We ran DFT (r2SCAN) on KLiZnTe2 (space group P3m1) and found that its V/N is 29.4 Å³ per atom.

When Ti3MnFe2 (space group P4/mmm) (at p = 2 GPa) is calculated with PET-OMat-S (machine-learned potential), the V/N is 12.8 Å³ per atom.

We ran DFT (r2SCAN) on ilmenite-type ZnSnO3 (space group R-3) (biaxial ε_∥ = +1.5%, (0001) plane) and found that its V/N is 11.6 Å³ per atom.

When V4Fe3Co3Al2 (space group I4/mmm) is calculated with DFT (PBEsol), the V/N is 11.4 Å³ per atom.

We ran DFT (LDA) on CdZnSeTe (space group P3m1) and found that its V/N is 27.8 Å³ per atom.

When NbVO5 (space group P4/nmm) (at p = 9 GPa) is calculated with CHGNet 0.3.0 (machine-learned potential), the V/N is 12.9 Å³ per atom.

When BP (space group R-3m) is calculated with MS2, the V/N is 11.6 Å³ per atom. Experimentally, BP (F-43m) has a volume of 11.77 Å³/atom (diffraction).

We ran DFT (PBEsol) on Mo2H (space group I4_1/amd) and found that its V/N is 11.0 Å³ per atom.